Simulation summary

Q: What does r2SCAN+rVV10 give for r-BN (space group R3m) ((0001) in-plane biaxial strain of +2%, no out-of-plane cell relaxation)?
A: The lowest optical phonon at the zone centre (negative if imaginary) is 767.0 cm⁻¹.

Task: estimate the HSE06 result for rhombohedral Mg2Cd3S3Te2 (space group R3m).
Answer: volume 28.3 Å³ per atom

Task: estimate the GGA-PBEsol result for tetragonal ZnPd5As (space group P4/mmm) (remark: without LO-TO splitting).
Answer: highest zone-center phonon 250 cm⁻¹

Task: estimate the r²SCAN result for orthorhombic BaSr3Ca4Sb4 (space group Amm2).
Answer: calculated band gap 0.22 eV

Q: What does EAM (force field) give for cubic Ta3W5 (space group Im-3m)?
A: The shear modulus (Hill average) is 116.4 GPa, the Young's modulus (Hill average) is 303.8 GPa, the elastic constant C11 is 391.9 GPa, the elastic constant C12 is 194.3 GPa, the elastic constant C44 is 129.8 GPa and the Poisson's ratio (Hill average) is 0.305.

Q: What does GGA-PBEsol give for tetragonal VGaCo2 (space group P4/mmm)?
A: The longitudinal speed of sound in a polycrystal is 6.157 km/s, the transverse speed of sound in a polycrystal is 3.078 km/s and the elastic Debye temperature is 455.2 K.

Task: estimate the r²SCAN result for monoclinic LaSc3Se4O4 (space group C2) (remark: doubtful: the cell and its end members may not have kept one structure).
Answer: energy of mixing from ScSeO and LaSeO in the Cmce structure 29.42 meV/atom

Task: estimate the r²SCAN result for Hf6NiGe2 (space group P-62m) (+1% uniaxial strain along [0001]) (remark: without LO-TO splitting).
Answer: highest zone-center phonon 223 cm⁻¹

Task: estimate the GGA-PBEsol result for cubic ZnSe (space group Fm-3m) ((001) in-plane biaxial strain of +3%, no out-of-plane cell relaxation) (remark: without LO-TO splitting).
Answer: highest zone-center phonon 91 cm⁻¹
Measurements on unstrained ZnSe (zinc blende, F-43m) find a highest zone-centre phonon of 205 cm⁻¹ (powder, 300 K, Raman scattering).

Task: estimate the HSE06 result for tetragonal CaYPd2 (space group P4/mmm).
Answer: calculated band gap 0.00 eV

Q: What does GGA-PBEsol give for monoclinic wolframite-type CuWO4 (space group P2/c) (remark: not the ground state)?
A: The lattice constant a is 4.625 Å, the density is 8.063 g/cm³, the mean distance to the nearest neighbour is 1.866 Å and the β of the conventional cell is 93.73 °.
When CuWO4 (P-1) is measured, the density is 7.5 g/cm³ (298 K).

Q: What does GGA-PBEsol give for cubic BaSiCl6 (space group Fm-3m)?
A: The volume is 35.2 Å³ per atom.

Q: What does GGA-PBEsol give for monoclinic Ag2VPO6 (space group C2/m) (at p = 2 GPa)?
A: The volume is 11.7 Å³ per atom.
As measured, Ag2VPO6 (C2/m) at ambient pressure has a volume of 12.33 Å³/atom (diffraction).

Task: estimate the B3LYP result for WO3 (space group P-421m) (-1.5% biaxial strain in the (001) plane).
Answer: volume 14.1 Å³ per atom
As measured, unstrained WO3 (P21/c) has a volume of 13.22 Å³/atom (diffraction).

Task: estimate the PET-MAD-S 1.6 (machine-learned potential) result for rhombohedral Na2LiAg3C6 (space group R32).
Answer: volume 19.9 Å³ per atom

Q: What does LDA give for tetragonal Ca6MgCd3Ga2 (space group I4mm) (remark: doubtful: it includes the strain energy of another functional's geometry)?
A: The formation energy is -0.37 eV per atom.

Task: estimate the RPA@r2SCAN result for rhombohedral LiHF2 (space group R-3m).
Answer: formation energy -2.40 eV per atom
In the lab, it shows a formation enthalpy of -942.5 kJ/mol (298.15 K, National Bureau of Standards evaluation of thermochemical data).

Q: What does GGA-PBEsol give for rhombohedral Na2SiSeO6 (space group R3) (+0.75% biaxial strain parallel to (11-20))?
A: The calculated band gap is 2.80 eV.

Task: estimate the LMBJ result for rhombohedral Sr2LaTaO6 (space group R-3).
Answer: calculated smallest direct gap 5.253 eV

Task: estimate the HSE06 result for trigonal BaLaAg2Sn2 (space group P-3m1).
Answer: density of states within about 0.2 eV of the Fermi level 0.297 states/eV per atom

Task: estimate the GGA-PBEsol result for orthorhombic W2PtPd3 (space group Pmm2).
Answer: density of states within about 0.2 eV of the Fermi level 0.567 states/eV per atom, shear modulus (Hill average) 130.9 GPa, Young's modulus (Hill average) 340.4 GPa, Drude plasma energy (mean over directions) 5.301 eV, resistivity times mean free path, ρλ (mean over directions) 9.924 10⁻¹⁶ Ω m² and Poisson's ratio (Hill average) 0.300

Q: What does HSE06 give for orthorhombic TaTiGe2Si2 (space group Amm2)?
A: The calculated band gap is 0.00 eV.

Q: What does WC give for monoclinic TaNb3As2P2 (space group Cm) (-3.6% biaxial strain parallel to (001))?
A: The volume is 15.8 Å³ per atom.

Q: What does GGA-PBEsol give for GeSiS4 (space group I-4)?
A: The shear modulus (Hill average) is 16.70 GPa, the Young's modulus (Hill average) is 40.68 GPa, the elastic constant C11 is 47.43 GPa, the elastic constant C12 is -2.37 GPa and the elastic constant C13 is 24.44 GPa.

Task: estimate the r²SCAN result for tetragonal Zr5TiSn2 (space group I4/mmm).
Answer: volume 21.6 Å³ per atom

Q: What does LDA give for tetragonal Pb3Ga2O6 (space group I4/mmm)?
A: The formation energy is -1.54 eV per atom.

Task: estimate the HSE06 result for TaRu3Al2 (space group Cmmm) (remark: without LO-TO splitting).
Answer: highest zone-center phonon 358 cm⁻¹

Q: What does SCAN give for triclinic Ba4Sn2SeS7 (space group P1) (remark: doubtful: the cells may differ in a second way, such as a distortion that only some of them made, so their differences needn't come from the stated change)?
A: The calculated band gap is 2.51 eV.

Q: What does HSE06 give for rhombohedral CaGeTe2 (space group R-3m) (at p = 1 GPa)?
A: The calculated smallest direct gap is 2.087 eV.

Q: What does PET-MAD-S 1.6 (machine-learned potential) give for T′-phase La2CuO4 ((110) in-plane biaxial strain of +3%, no out-of-plane cell relaxation)?
A: The energy relative to the unstrained cell is 23.16 meV/atom and the mean in-plane stress, positive in tension is 8.242 GPa.

Q: What does LDA give for Ba2ZrSnO6 (space group I4/m) (remark: doubtful: it includes the strain energy of another functional's geometry)?
A: The formation energy is -3.21 eV per atom.

Q: What does GGA-PBEsol give for cubic TiCo3B (space group Pm-3m)?
A: The formation energy is -0.37 eV per atom.